Calculations on Tl2SeO4 (thallium selenate) (Pnma) with r2SCAN yield a largest phonon frequency in the Brillouin zone of 883 1/cm, a highest zone-centre LO frequency of 883 1/cm, an average phonon frequency ⟨ω⟩ of 278 1/cm, a Debye characteristic temperature from the first moment of the phonon spectrum of 533 K, a maximum phonon gap of 386 1/cm and an E_ZPE of 51.6 meV/atom.
With r2SCAN, we obtain for CeFe2Si2 (I4/mmm) a largest phonon frequency in the Brillouin zone of 390 1/cm, an average phonon frequency ⟨ω⟩ of 221 1/cm, a Debye characteristic temperature from the first moment of the phonon spectrum of 423 K, a maximum phonon gap of 36 1/cm, an E_ZPE of 41.0 meV/atom and a cv at 298 K of 0.364 kJ/(kg K).
Calculations on Ba3Bi2 (P-3m1) with r²SCAN+rVV10 yield a largest phonon frequency in the Brillouin zone of 112 1/cm, a highest zone-centre LO frequency of 112 1/cm, an average phonon frequency ⟨ω⟩ of 67 1/cm, a Debye characteristic temperature from the first moment of the phonon spectrum of 129 K, a maximum phonon gap of 0 1/cm and an E_ZPE of 12.5 meV/atom.
Calculations on Ti5AlSb2 (I4/mcm) with r2SCAN yield a largest phonon frequency in the Brillouin zone of 442 1/cm, an average phonon frequency ⟨ω⟩ of 206 1/cm, a Debye characteristic temperature from the first moment of the phonon spectrum of 395 K, a maximum phonon gap of 0 1/cm, an E_ZPE of 38.3 meV/atom and a cv at 298 K of 0.357 kJ/(kg K).
Calculations on YAuSn (P63mc) with r2SCAN yield a largest phonon frequency in the Brillouin zone of 184 1/cm, an average phonon frequency ⟨ω⟩ of 115 1/cm, a Debye characteristic temperature from the first moment of the phonon spectrum of 221 K, a maximum phonon gap of 7 1/cm, an E_ZPE of 21.4 meV/atom and a cv at 298 K of 0.180 kJ/(kg K).
With r²SCAN+rVV10, we obtain for CsYCdTe3 (Cmcm) a largest phonon frequency in the Brillouin zone of 188 1/cm, a highest zone-centre LO frequency of 188 1/cm, an average phonon frequency ⟨ω⟩ of 94 1/cm, a Debye characteristic temperature from the first moment of the phonon spectrum of 180 K, a maximum phonon gap of 0 1/cm and an E_ZPE of 17.4 meV/atom.
With r2SCAN, we obtain for YZr4O9 (P1) a largest phonon frequency in the Brillouin zone of 691 1/cm, a highest zone-centre LO frequency of 691 1/cm, an average phonon frequency ⟨ω⟩ of 348 1/cm, a Debye characteristic temperature from the first moment of the phonon spectrum of 668 K, a maximum phonon gap of 0 1/cm and an E_ZPE of 64.8 meV/atom.
Calculations on zinc-blende copper(I) bromide with r2SCAN yield a largest phonon frequency in the Brillouin zone of 173 1/cm, a highest zone-centre LO frequency of 158 1/cm, an average phonon frequency ⟨ω⟩ of 109 1/cm, a Debye characteristic temperature from the first moment of the phonon spectrum of 209 K, a maximum phonon gap of 10 1/cm and an E_ZPE of 20.2 meV/atom. As measured, it has a zone-centre LO phonon of 169 cm⁻¹ (zinc blende, 190 K, Raman) and a Debye temperature of 163 K (from elastic constants, from the elastic constants measured by Hanson et al.).
With r²SCAN+U, we obtain for layered lithium chromium oxide a largest phonon frequency in the Brillouin zone of 691 1/cm, an average phonon frequency ⟨ω⟩ of 401 1/cm, a Debye characteristic temperature from the first moment of the phonon spectrum of 770 K, a maximum phonon gap of 0 1/cm, an E_ZPE of 74.6 meV/atom and a cv at 298 K of 0.801 kJ/(kg K).
With r2SCAN, we obtain for CaNbO4 (P-1) a largest phonon frequency in the Brillouin zone of 968 1/cm, an average phonon frequency ⟨ω⟩ of 372 1/cm, a Debye characteristic temperature from the first moment of the phonon spectrum of 714 K, a maximum phonon gap of 91 1/cm, an E_ZPE of 69.2 meV/atom and a cv at 298 K of 0.572 kJ/(kg K).
With r2SCAN, we obtain for CaAg2 (Imma) a largest phonon frequency in the Brillouin zone of 193 1/cm, an average phonon frequency ⟨ω⟩ of 110 1/cm, a Debye characteristic temperature from the first moment of the phonon spectrum of 211 K, a maximum phonon gap of 0 1/cm, an E_ZPE of 20.4 meV/atom and a cv at 298 K of 0.285 kJ/(kg K).
With r²SCAN+rVV10, we obtain for SrBi2Se4 (R-3m) a largest phonon frequency in the Brillouin zone of 205 1/cm, a highest zone-centre LO frequency of 205 1/cm, an average phonon frequency ⟨ω⟩ of 108 1/cm, a Debye characteristic temperature from the first moment of the phonon spectrum of 207 K, a maximum phonon gap of 0 1/cm and an E_ZPE of 20.1 meV/atom.
With r²SCAN+rVV10, we obtain for Rb3TaS4 (Pnma) a largest phonon frequency in the Brillouin zone of 450 1/cm, a highest zone-centre LO frequency of 450 1/cm, an average phonon frequency ⟨ω⟩ of 155 1/cm, a Debye characteristic temperature from the first moment of the phonon spectrum of 297 K, a maximum phonon gap of 223 1/cm and an E_ZPE of 28.8 meV/atom.
With r2SCAN, we obtain for Sc3SnB (Pm-3m) (remark: may be too low, without LO-TO splitting) a largest phonon frequency in the Brillouin zone of 580 1/cm.
Calculations on NaGeSbO5 (C2/c) with r2SCAN yield a largest phonon frequency in the Brillouin zone of 896 1/cm, a highest zone-centre LO frequency of 889 1/cm, an average phonon frequency ⟨ω⟩ of 387 1/cm, a Debye characteristic temperature from the first moment of the phonon spectrum of 742 K, a maximum phonon gap of 127 1/cm and an E_ZPE of 71.9 meV/atom.
Calculations on Ca2AlSbO6 (P21/c) with r2SCAN yield a largest phonon frequency in the Brillouin zone of 791 1/cm, a highest zone-centre LO frequency of 787 1/cm, an average phonon frequency ⟨ω⟩ of 378 1/cm, a Debye characteristic temperature from the first moment of the phonon spectrum of 724 K, a maximum phonon gap of 44 1/cm and an E_ZPE of 70.2 meV/atom.